Calculated properties

TM predicts that ordered PuAs0.75P0.25 (Pm-3m, No. 221) has a density of states within about 0.2 eV of the Fermi level of 3.291 states/eV per atom, a spin polarisation near the Fermi level of 98.12 % and a largest spin moment on one atom of 4.915 μB.
OFR2 gives In1 Ni1 Y1 (P-62m, No. 189) (+3% biaxial (10-10) strain at constant perpendicular cell length) a density of states within about 0.2 eV of the Fermi level of 0.831 states/eV per atom.
rVV10 gives Pt2SSeTe2 (R3m) a density of states within about 0.2 eV of the Fermi level of 0.639 states/eV per atom.
TM gives Mg1 Pd2 Zr1 (Cmmm, No. 65) a density of states within about 0.2 eV of the Fermi level of 0.657 states/eV per atom.
PBEsol+SOC gives Dy1 Si1 Zn1 (P-6m2, No. 187) a density of states within about 0.2 eV of the Fermi level of 2.402 states/eV per atom, a largest spin moment on one atom of 4.593 μB and a largest orbital moment on one atom, in size of 2.658 μB.
mBEEF gives Co1 Cu2 Pd4 Pt2 (Imm2, No. 44) a density of states within about 0.2 eV of the Fermi level of 0.697 states/eV per atom, a spin polarisation near the Fermi level of -20.55 % and a largest spin moment on one atom of 2.246 μB.
vdW-DF-cx predicts that D019 Ti3Sn (P63/mmc) has a density of states within about 0.2 eV of the Fermi level of 1.100 states/eV per atom.
MS-B86bl gives MoRu6Co (Cmm2) (+1.6% uniaxial strain along [010]) a density of states within about 0.2 eV of the Fermi level of 0.978 states/eV per atom.
GGA-PBEsol predicts that ordered GaAsSe1.5Te1.5 (P2/m, No. 10) (ε_[010] = +0.5%, uniaxial) has a density of states within about 0.2 eV of the Fermi level of 0.305 states/eV per atom.
r²SCAN predicts that Ag2 B1 (P6_3/mmc, No. 194) has a density of states within about 0.2 eV of the Fermi level of 0.350 states/eV per atom, a shear modulus (Hill average) of 30.81 GPa, a Young's modulus (Hill average) of 84.66 GPa, an elastic constant C11 of 129.8 GPa, an elastic constant C12 of 90.65 GPa and an elastic constant C13 of 103.6 GPa.
MVS predicts that In1 N2 S1 Ti4 (P-6m2, No. 187) (biaxially strained by -1.2% in the (11-20) plane) has a density of states within about 0.2 eV of the Fermi level of 0.509 states/eV per atom.
HSE06 gives B2 HfIr (Pm-3m) a density of states within about 0.2 eV of the Fermi level of 0.532 states/eV per atom and a mean Fermi velocity of 9.181 10⁵ m/s.
HSE06 gives Ba3Si2Ge2 (Immm) a density of states within about 0.2 eV of the Fermi level of 0.433 states/eV per atom.
HSE06 predicts that Ir1 Pb2 (Fm-3m, No. 225) has a density of states within about 0.2 eV of the Fermi level of 0.312 states/eV per atom and a mean Fermi velocity of 9.790 10⁵ m/s.
rVV10 predicts that Se4 Sn1 W1 (P2/m, No. 10) has a density of states within about 0.2 eV of the Fermi level of 0.373 states/eV per atom, a shear modulus (Hill average) of 22.07 GPa, a Young's modulus (Hill average) of 55.51 GPa and a Poisson's ratio (Hill average) of 0.258.
BLYP gives B4 Rh2 Ti1 (Immm, No. 71) (remark: doubtful) a density of states within about 0.2 eV of the Fermi level of 0.341 states/eV per atom.
rVV10 gives Cu2 Te1 (Cmcm, No. 63) a density of states within about 0.2 eV of the Fermi level of 0.460 states/eV per atom, a shear modulus (Hill average) of 10.20 GPa, a Young's modulus (Hill average) of 27.37 GPa, an energy relative to the C2/m structure of 52.30 meV/atom and a Poisson's ratio (Hill average) of 0.342.
TM predicts that ZrMo2SiC4 (P3m1) (+0.5% biaxial strain in the (11-20) plane) has a density of states within about 0.2 eV of the Fermi level of 0.340 states/eV per atom.
r²SCAN+D3(BJ) predicts that Nb1 S2 (R-3m, No. 166) (ε_[1-100] = +4.5%, uniaxial) has a density of states within about 0.2 eV of the Fermi level of 0.624 states/eV per atom, a mean Fermi velocity of 4.313 10⁵ m/s, an energy relative to the unstrained cell of 17.05 meV/atom and a uniaxial stress, positive in tension of 6.092 GPa.
SCAN gives MoTiS2Se2 (P-6m2) a density of states within about 0.2 eV of the Fermi level of 0.415 states/eV per atom.
GGA-PBEsol gives γ′-Co4N (+2.25% biaxial (001) strain at constant perpendicular cell length) a density of states within about 0.2 eV of the Fermi level of 1.358 states/eV per atom, a spin polarisation near the Fermi level of -81.00 %, a largest spin moment on one atom of 1.938 μB, an energy relative to the unstrained cell of 16.72 meV/atom and a mean in-plane stress, positive in tension of 12.02 GPa. Experimentally, Co4N (Pm-3m) has an ordered moment of 1.75 μB (film, for Co, 17 K, polarised neutron reflectivity at 0.5 T).
r²SCAN gives ordered ZrTa1.5Nb0.5N (P4mm, No. 99) (+1.6% biaxial (001) strain at constant perpendicular cell length) a density of states within about 0.2 eV of the Fermi level of 0.623 states/eV per atom, an energy relative to the unstrained cell of 10.59 meV/atom and a mean in-plane stress, positive in tension of 6.654 GPa.
r²SCAN gives Au3 Pt2 (R-3m, No. 166) (8 GPa) a density of states within about 0.2 eV of the Fermi level of 0.414 states/eV per atom.
LDA predicts that Br6 K2 Ta1 (Fm-3m, No. 225) has a density of states within about 0.2 eV of the Fermi level of 0.917 states/eV per atom.